Simulation summary

r2SCAN run on omega-zirconium, spin polarization neglected finished: G-modulus = 49.3 GPa, Young's modulus E = 127 GPa [experimental value: Zr (P6/mmm): shear modulus 45.1 GPa (ultrasonic interferometry at 6.9-10.9 GPa), Young's modulus 118.3 GPa (ultrasonic velocities)]